HSE06 run on BaSrPdAl (R3m), (11-20) surface, 6.6 Å film finished: calculated electronic band gap = 0.00 eV
r²SCAN run on orthorhombic Y4CSb2 (Fmmm, no. 69) finished: atomic volume = 25.7 Å³ per atom
HISS+SOC run on Ca5Ag4Zn, (101) film, about 7 Å thick ({510} on the underlying cubic axes), with Cu for the outermost Ag finished: calculated electronic band gap = 0.00 eV
r²SCAN run on hexagonal Rb6HgS4 (P63mc, no. 186), sulfur-site nitrogen (NS) (8-fold site), 1 in 16 finished: total magnetization of the cell = 1 Bohr magnetons, largest atomic spin magnetic moment = 0.809 Bohr magnetons
LDA run on Sc2In3N5 (R3m), (11-20) surface, 3.5 Å film finished: ionization potential = 4.76 eV
PBEsol run on tetragonal AuAl8 (001) surface (I4/mmm, no. 139), 4.0 Å film finished: vacuum work function = 4.41 eV
HSE06 run on tetragonal MgLa2Cu3Zn4 (P-4m2, no. 115), neutral copper monovacancy (VCu) (5-fold site), 30-atom cell, from the pure elements (remark: doubtful: it includes the strain energy of another functional's geometry) finished: ΔEf = 0.47 eV
mBEEF run on triclinic Y8GaAl2 (P-1, no. 2) finished: DOS near EF (about ±0.4 eV) = 0.957 states/eV per atom
HSE06 run on tetragonal TbRh2Ge2 (I4/mmm, no. 139) (remark: doubtful: the run may have ended in a false, metastable or unconverged electronic or spin state) finished: magnetic moment = 1.19 μB per atom [experiment: saturation moment per atom 1.76 μB (in a saturating field, 1.5 K, extraction magnetometry)]
HSE06 run on tetragonal MgZrSb (001) surface (I4/mmm, no. 139), 7.4 Å film finished: DOS near EF (about ±0.2 eV) = 0.453 states/eV per atom
PBEsol run on trigonal CoAg2Cu3 (10-10) surface (P-3m1, no. 164), 4.6 Å film finished: DOS near EF (about ±0.2 eV) = 0.673 states/eV per atom, spin polarization near the Fermi level = -50.82 %, largest atomic spin magnetic moment = 1.752 Bohr magnetons
r2SCAN+SOC run on BaB6 (Pm-3m), neutral Ba vacancy, 56-atom cell, Ba-rich finished: ΔEf = 6.03 eV
HSE06 run on hexagonal CaHSBr (P63mc, no. 186), bromine-site chlorine (ClBr), 1 in 18 finished: ΔE_sub = -0.35 eV
r²SCAN run on tetragonal V4WRu (101) surface (P4/mmm, no. 123), 11.3 Å film finished: vacuum work function = 3.88 eV
PBE0-1/3 run on monoclinic lanthanum tantalate, lanthanum-site europium (EuLa), 1 in 4 finished: calculated HOMO-LUMO gap = 5.805 eV, total magnetization of the cell = 6 Bohr magnetons, largest atomic spin magnetic moment = 5.884 Bohr magnetons
r²SCAN run on CaP3, (110) film, about 11 Å thick, with As for the outermost P finished: vacuum work function = 4.17 eV
optB88-vdW run on hexagonal aluminum diboride (10-11) surface (P6/mmm, no. 191), 14.2 Å film (remark: doubtful: it includes the strain energy of another functional's geometry) finished: γ_surf = 1.60 J m⁻²
HSE06 run on LaCoAl (P21/c), (001) surface, 10.1 Å film (remark: doubtful: it includes the strain energy of another functional's geometry) finished: γ_surf = 1.26 J m⁻²
LDA run on trigonal TiTaC2 (10-10) surface (P-3m1, no. 164), 8.9 Å film finished: calculated electronic band gap = 0.00 eV
PBEsol+SOC run on M-yttrium tantalate (C2/c, no. 15), yttrium-site niobium (NbY), 1 in 4 finished: calculated largest spacing between adjacent energy levels near the Fermi level = 2.946 eV, calculated HOMO-LUMO gap = 0.295 eV [experiment: undoped YTaO4 (C2/c): optical gap 5.0 eV (single crystal, absorption edge from Tauc plots of polarized transmittance)]
LDA run on tetragonal Sc2HfIr3 (101) surface (P4/mmm, no. 123), 11.9 Å film finished: DOS near EF (about ±0.2 eV) = 0.506 states/eV per atom
LDA run on tetragonal CuHg2AlS4 (I-4, no. 82) (remark: doubtful: the gap is so narrow that the bands may be inverted) finished: CBM effective mass = 0.06 m₀
LDA run on triclinic Pd2BiO4 (P-1, no. 2), bismuth-site lead (PbBi), 1 in 4 finished: DOS near EF (about ±0.4 eV) = 0.186 states/eV per atom
r²SCAN run on tetragonal Ba3CaF8 (I4/mmm, no. 139), neutral fluorine monovacancy (VF), 24-atom cell finished: total magnetization of the cell = 1.001 Bohr magnetons, largest atomic spin magnetic moment = 0.033 Bohr magnetons
rMGGAC run on monoclinic Mo2S2SeTe (Cm, no. 8), free-standing 2D crystal, 1 layer (remark: doubtful) finished: hole effective mass mh* harmonically averaged over directions = 0.677 m₀
HISS run on monoclinic Cu2CdSiS3Te (Cm, no. 8), sulfur-site bismuth (BiS) (site 1 of 2), 1 in 12 finished: calculated largest spacing between adjacent energy levels near the Fermi level = 0.746 eV, calculated HOMO-LUMO gap = 0.746 eV, total magnetization of the cell = 1 Bohr magnetons, largest atomic spin magnetic moment = 0.235 Bohr magnetons
HSEsol run on monoclinic NiC4N2H8O4 (C2/m, no. 12), free-standing 2D crystal, 2 layers finished: ionization potential = 6.47 eV
HSE06 run on rhombohedral Mg3Zn4O7 (R3, no. 146), neutral oxygen monovacancy (VO) (site 3 of 3), 28-atom cell finished: calculated largest spacing between adjacent energy levels near the Fermi level = 3.234 eV, calculated HOMO-LUMO gap = 3.234 eV
PBEsol run on NbWTi2O8 (Cmm2), neutral Ti vacancy (site 1 of 2), 24-atom cell, from the pure elements finished: ΔEf = 3.51 eV
HSE06 run on hexagonal Rb2NaAs (P63/mmc, no. 194) finished: lattice parameter along the a axis = 5.432 Å, c lattice constant = 11.39 Å, D_calc = 3.066 g/cm³, mean nearest-neighbor separation = 3.385 Å, mean separation ⟨d⟩ between rubidium and its 11 closest neighbors = 3.685 Å
r2SCAN+D3(BJ)-ATM run on tetragonal Ba2Cd (I4/mmm, no. 139) finished: DOS near EF (about ±0.4 eV) = 0.946 states/eV per atom
PBEsol run on rhombohedral Mg2LaAu4Zn (R-3m, no. 166) finished: DOS near EF (about ±0.2 eV) = 0.484 states/eV per atom